DFT results

crystal	symmetry	case	expt.	method	volume [A^3/atom]
Sr₃ZrSn₂O₉	Cmmm	(010) in-plane biaxial strain of -1%	-	PET-OMAD-S (machine-learned potential)	13.4
Bi₂CuSn	C2/m	under 0.5 GPa	-	TPSS	25.3
hexagonal close-packed Pt	-	-	Pt (Fm-3m): volume 15.08 Å³/atom (diffraction)	MACE-MPA-0 (machine-learned potential)	15.9
Mg3ZnO4	Pm-3m	-	-	PBE	9.9
Mg₆As₂BiSb	Ama2	-	-	PBE	27.5
Ti₂NbAlC₂	P3m1	under 3 GPa	-	r²SCAN	12.7
Lu3GeN3O2	Fmm2	-	-	MACE-MPA-0 (machine-learned potential)	12.0
Sr2ZrSnO6	C2/m	-0.75% biaxial strain in the (001) plane	-	rigid-ion Morse (force field)	13.6
Ca₂ZrTiO₆	P4/mmm	under 6 GPa	-	rigid-ion Morse (force field)	12.5
Li₂TaNbO₆	C2	(100) in-plane biaxial strain of +2%	-	PBEsol	12.4
Sc₃InN₄	C2/m	-	-	SevenNet-l3i5 (machine-learned potential)	11.9
Ge₂Bi₂Te₅	Cm	(001) in-plane biaxial strain of -1.6%	-	PBEsol	30.6